First-principles data

* PtPdZn2 in Pmmm, +1% isotropic strain within the (001) plane: DFT-PBEsol volume 14.0 Å³/atom
* trigonal Se: PBE+D3 volume 25.8 Å³/atom; vs lab value: volume 27.10 Å³/atom (diffraction)
* ordered Ta0.25Nb0.75N in P-6m2, -0.75% strain applied along the [0001] axis: DFT-PBEsol volume 10.6 Å³/atom
* CaF2 in P42/mnm, +1.2% biaxial strain in the (001) plane: DFT-PBE volume 16.6 Å³/atom; vs lab value: unstrained CaF2 (Fm-3m): volume 13.59 Å³/atom (diffraction)